formula; symmetry; system; method; remark; result; measured
MnCoNi4Al4; P4mm; -; SevenNet-0 (machine-learned potential); -; "Hill shear modulus 36.32 GPa; VRH-averaged elastic modulus E 100.5 GPa; elastic stiffness constant C11 166.3 GPa; elastic stiffness constant C12 139.7 GPa; elastic stiffness constant C13 133.4 GPa; elastic stiffness constant C33 150.8 GPa"; -
Si8 Ti2 W1 Zr1; Amm2, No. 38; -; PET-MAD-S 1.6 (machine-learned potential); -; wavenumber of the lowest-lying optical phonon at the Brillouin zone centre (negative if imaginary) 110.6 1/cm; -
TaNbRu5Pt; Pmm2; -; MACE-MPA-0 (machine-learned potential); -; mean atomic volume 15 A^3/atom; -
ordered Sn0.0625Ge0.0625Si0.875; P-42m, No. 111; -; SCAN; doubtful: it includes the strain energy of another functional's geometry; formation energy from the elements 0.0 eV atom⁻¹; -
As8 Os1 Ru3; C2/m, No. 12; -; DFT (PBE); -; effective mass of electrons 0.74 m_e; -
ordered Hf0.5Zr0.5MoN2; P-6m2, No. 187; (0001)-plane biaxial strain: +1%; DFT (PBE); -; mean atomic volume 11 A^3/atom; -
Mg3Sb; Pm-3m; -; DFT-LDA; -; formation energy from the elements -0.2 eV atom⁻¹; -
C4 Hf1 Ta2 W1; R3m, No. 160; (0001)-plane biaxial strain: -2%; r2SCAN meta-GGA; -; mean atomic volume 11 A^3/atom; -
O6 Si2 Sn1; C222, No. 21; -; PBE0@PBE; -; calculated electronic band gap 5.8 eV; -
silicon(IV) oxide; I4_1/amd, No. 141; -; SevenNet-0 (machine-learned potential); without LO-TO splitting; highest optical phonon frequency at Γ 882 1/cm; SiO2 (rutile (stishovite), P42/mnm): highest zone-centre phonon 967 cm⁻¹ (Raman scattering)
Ag1 Cu1 In2 S2 Se2; P-4, No. 81; (100)-plane biaxial strain: -0.8%; DFT (PBE); -; "strain energy per atom 0.621 meV/atom; direction-averaged in-plane stress σip (positive for tension) -0.421 GPa"; -
AlB2P2N; P3m1; -; DFT (PBE); -; electronic density of states near the Fermi level (within about 0.2 eV) 0.225 states/eV per atom; -
hexagonal-diamond germanium; P6_3/mmc, No. 194; uniaxial [11-20] strain of +2%; GFN1-xTB (tight binding); -; "strain energy per atom 2.575 meV/atom; tension-positive uniaxial stress 1.619 GPa"; -
Mg2CdSn5Se8; Pm; +2.4% biaxial strain in the (001) plane, other dimensions held; rev-vdW-DF2; -; "strain energy per atom 4.750 meV/atom; direction-averaged in-plane stress σip (positive for tension) 1.137 GPa"; -
Co1 Ge1 Ir1 Si1; Pmn2_1, No. 31; -; r2SCAN meta-GGA; -; mean atomic volume 14 A^3/atom; -
nickel; -; -; DFT (PBEsol); -; mean atomic volume 10 A^3/atom; volume 10.94 Å³/atom (diffraction)
Au2 Tl1 Y1; Fm-3m, No. 225; -; PET-OMat-S (machine-learned potential); -; mean atomic volume 22 A^3/atom; -
bismuth antimonide; P4/mmm, No. 123; -; DFT (PBE); -; "electronic density of states near the Fermi level (within about 0.2 eV) 0.562 states/eV per atom; average electron speed at the Fermi level 13.62 10⁵ m/s"; -
Hf1 Si4 W1; P2/c, No. 13; -; BLYP; -; electronic density of states near the Fermi level (within about 0.4 eV) 0.307 states/eV per atom; -
ordered Sn0.75Ge0.25O2; Pmmm, No. 47; -; DFT (PBEsol); -; mh* (harmonic average over directions) 1.506 m_e; -
Mg1 O4 Si1 Zn1; I2_12_12_1, No. 24; -; MACE-MPA-0 (machine-learned potential); without LO-TO splitting; highest optical phonon frequency at Γ 863 1/cm; -
zinc monoxide; R-3m, No. 166; same cell size and shape as NiO; CHGNet 0.3.0 (machine-learned potential); -; "Hill shear modulus 83.78 GPa; VRH-averaged elastic modulus E 226.3 GPa; elastic stiffness constant C11 373.5 GPa; elastic stiffness constant C12 192.3 GPa; elastic stiffness constant C44 79.52 GPa; Voigt-Reuss-Hill Poisson ratio ν_VRH 0.351"; unstrained ZnO (P63mc): shear modulus 45.5 GPa (298 K, isotropic average from single-crystal elastic constants), Young's modulus 123 GPa, Poisson's ratio 0.345 (isotropic average of measured elastic constants)
Nb2 O6 Sn1; P-3m1, No. 164; -; SevenNet-0 (machine-learned potential); -; mean atomic volume 12 A^3/atom; Nb2 O6 Sn1 (C2/c): volume 12.87 Å³/atom (diffraction)
orthorhombic magnesium silicon nitride; Pna2_1, No. 33; -; DFT (PBE); without LO-TO splitting; highest optical phonon frequency at Γ 931 1/cm; highest zone-centre phonon 1026 cm⁻¹ (wurtzite-derived orthorhombic, powder, Raman)